DFT results

α-quartz GeO2 was studied in HSE06, where its calculated smallest direct gap equals 5.404 eV. In experiments on it, the band gap is 6.6 eV (hexagonal, quartz type).
Within rigid-ion Morse (force field), MgO3Ti (No. 12) (biaxially strained by +1% in the (001) plane) is found to have a volume of 11.5 Å³/atom. Experimentally, unstrained MgO3Ti (R-3) has a volume of 10.26 Å³/atom (diffraction).
GaPbPt6 (No. 123) was studied in PET-OMAD-S (machine-learned potential) (remark: without LO-TO splitting), where its top optical phonon equals 186 cm-1.
Hf3SSe5 (No. 146) (biaxially strained by +1% in the (0001) plane) was studied in rev-vdW-DF2, where its calculated smallest direct gap equals 1.238 eV.
MnFe4Co3 (Pm) (-1.5% uniaxial strain along [001]) was studied in MEAM (force field), where its energy relative to the unstrained cell equals 0.629 meV/atom and its uniaxial stress, positive in tension equals -2.112 GPa.
N6Nb5Ta (No. 187) was studied in PW91 (remark: doubtful: it includes the strain energy of another functional's geometry), where its energy of formation equals -1.17 eV/atom.
A sheet of PtS2 was studied in PBE, where its calculated band gap equals 1.75 eV.
Within PBEsol, Ge4SSeTe2 (No. 10) is found to have a calculated band gap of 0.00 eV.
Within PBE, AuBi3 (No. 225) is found to have a calculated band gap of 0.00 eV.
Within PBE, Ba4HfO6 (No. 167) (biaxially strained by -0.5% in the (0001) plane) is found to have an energy relative to the unstrained cell of 0.532 meV/atom and a mean in-plane stress, positive in tension of -0.788 GPa.
CIn2Te (No. 160) (under biaxial strain of +2% in the (0001) plane, other dimensions fixed) was studied in PBE, where its lowest optical phonon at the zone centre (negative if imaginary) equals 55.45 cm⁻¹.
Within PBEsol, Li4Mg2SiSn (No. 35) (uniaxial strain ∥ [001]: +1%) is found to have a longest distance from Si to its first shell of neighbours of 3.465 Å and a mean transverse strain of -0.329 %.
Within PET-OMAD-S (machine-learned potential), YScAlN3 (P3m1) is found to have a bulk modulus of 196 GPa.
O4SiZr (No. 115) was studied in PBEsol, where its mean electron mass equals 0.34 m_e.
Within HSE06, InN (No. 194) is found to have a calculated band gap of 0.35 eV. As measured, InN (wurtzite, P63mc) has a band gap of 0.69 eV (0 K).
BGdRh3 (No. 221) ([001] axis strained by -3.6%, remaining dimensions unchanged) was studied in LDA, where its calculated band gap equals 0.00 eV. In experiments on unstrained BGdRh3 (Pm-3m), the band gap is 0 eV (metallic, no gap).
clinopyroxene MgGeO3 (C2/c) was studied in SevenNet-l3i5+D3(BJ) (machine-learned potential), where its volume equals 11.0 Å³/atom. Experimentally, it has a volume of 10.88 Å³/atom (293 K, diffraction).
O2Si (No. 180) (under biaxial strain of +3% in the (11-20) plane, other dimensions fixed) was studied in LDA, where its mean electron mass equals 0.52 m_e. In experiments on O2Si (amorphous), the electron mass is 0.5 m_e (film, tunnelling effective mass, thermally grown thin oxide, Fowler-Nordheim tunnelling).
Within PBE, C5Nb2Ta2W (No. 166) (remark: doubtful: the k-mesh, or the interpolation on it, may be too coarse) is found to have a density of states within about 0.2 eV of the Fermi level of 0.367 states/eV per atom.
AgInAsCl (I212121) (+2% biaxial strain in the (001) plane) was studied in PBE, where its lattice constant a equals 6.400 Å, its lattice constant b equals 6.846 Å, its lattice constant c equals 11.09 Å, its density equals 4.553 g/cm³, its mean distance to the nearest neighbour equals 2.601 Å and its shortest distance from Ag to its first shell of neighbours equals 2.549 Å.
AlGe2SbTe5 (No. 156) was studied in rev-vdW-DF2, where its volume equals 28.4 Å³/atom.
Within PBE, Fe8Co3Si5 (Pm-3m) is found to have an energy of formation of -0.27 eV/atom.
Within PET-OMat-S (machine-learned potential), AlN2Sc (No. 123) (remark: without LO-TO splitting) is found to have a top optical phonon of 630 cm-1.
GeMgO3Zn (No. 156) was studied in PBEsol, where its volume equals 13.1 Å³/atom.